Simulation summary

O6PtSbTl [P312] by TM => mean atomic volume 13 Å³ per atom
Ag2CdSe2SnTe2 [Ama2] by GGA-PBEsol => mean atomic volume 30 Å³ per atom
CuGaO2 [Pna21], -0.8% uniaxial strain along [001] by PET-OMat-S (machine-learned potential) => mean atomic volume 12 Å³ per atom; vs experimental value: unstrained CuGaO2 (Pna21): volume = 11.90 Å³/atom (293 K, diffraction)
Ag2GeSe3TeZn [Ama2] by GGA-PBEsol => mean atomic volume 26 Å³ per atom
Cl6InLu [C2/c] by rev-vdW-DF2 => mean atomic volume 27 Å³ per atom
C3H3BrN2O3 [P21/m] by DFT-LDA => mean atomic volume 11 Å³ per atom
B2BiCaO7Sb [R3] by GGA-PBEsol => mean atomic volume 13 Å³ per atom
Mg3MoN3 [Cmcm], +1.6% biaxial strain in the (001) plane by GGA-PBEsol => mean atomic volume 12 Å³ per atom
C10H5F5Fe [P21/m], at 1 GPa by r²SCAN+D3(BJ) => mean atomic volume 10 Å³ per atom; vs experimental value: C10H5F5Fe (P21/m) at ambient pressure: volume = 10.81 Å³/atom (100 K, diffraction)
Ag4Co [Ibam], +1.5% uniaxial strain along [100] by GGA-PBEsol => mean atomic volume 16 Å³ per atom
K4WO5 [I4] by GGA-PBEsol => mean atomic volume 17 Å³ per atom
KNaRbSb [P63mc] by DFT-LDA => mean atomic volume 36 Å³ per atom
VIr2NbO8 [Cmm2] by GGA-PBEsol => mean atomic volume 11 Å³ per atom
CdMg2S4Zn [P3m1], P3m1 order with 20% unlike pairs by HSE => mean atomic volume 23 Å³ per atom
STeZn2 [R3m] by Stillinger-Weber (force field) => mean atomic volume 24 Å³ per atom
TiC [P63/mmc] by GGA-PBEsol => mean atomic volume 11 Å³ per atom; vs experimental value: TiC (Fm-3m): volume = 10.13 Å³/atom (diffraction)